{"compound": "IrNiCu", "space_group": "P3m1", "method": "PBEsol", "ΔHf [eV atom⁻¹]": 0.08}
{"compound": "Hf2TiS6", "space_group": "#12", "method": "LDA", "remark": "doubtful: it includes the strain energy of another functional's geometry", "ΔHf [eV atom⁻¹]": -1.61}
{"compound": "Ca2PdO2Cl2", "space_group": "#139", "method": "PBE", "ΔHf [eV atom⁻¹]": -2.00}
{"compound": "Nb3Sn", "space_group": "P63/mmc", "lab value": "NbSn0.3333 (alloy, Pm-3n): formation enthalpy = -21.59 kJ/mol (298 K, Knudsen effusion mass spectrometry at high temperature)", "method": "PBEsol", "ΔHf [eV atom⁻¹]": -0.10}